DFT results

Compound  Symmetry  Case  measured  Functional  Remark  Result
IrO2  P42/mnm  -  resistivity 50 μΩ cm (300 K)  PBEsol  -  resistivity ρ at 300 K 7.9 μΩ cm
AgTaCl6  R-3  +1.5% biaxial strain in the (0001) plane, other dimensions held  -  HSE06  -  mean NN distance 2.413 Å; shortest Cl–X distance (X in the first shell) 2.356 Å; maximum first-shell bond length around chlorine 2.356 Å
NiAs-type PtSn  P63/mmc  -1.5% biaxial strain in the (0001) plane  unstrained PtSn (P63/mmc): volume 19.81 Å³/atom (diffraction)  PBEsol  -  average volume per atom 19.6 Å³ per atom
orthorhombic O$_4$PdSr$_2$  Cmmm  -  -  r2SCAN+D3(BJ)  without LO-TO splitting  highest Γ-point phonon frequency 506 cm-1
rhombohedral S$_2$Sb$_2$SnTe$_2$  R3m  -  -  rVV10  -  frequency of the lowest Γ-point optical mode (negative values denote imaginary frequencies) 22.63 cm-1
tetragonal MgPtSi  P4/nmm  -  MgPtSi (phase not stated): band gap 0 eV (a metal, no gap)  M06-SX  -  calculated energy band gap 0.00 eV
BaAg2SnS4  I222  -  -  MACE-MPA-0 (machine-learned potential)  -  frequency of the lowest Γ-point optical mode (negative values denote imaginary frequencies) 41.99 cm-1
tetragonal SbTiY  P4/nmm  -  -  r2SCAN+SOC  -  average volume per atom 23.3 Å³ per atom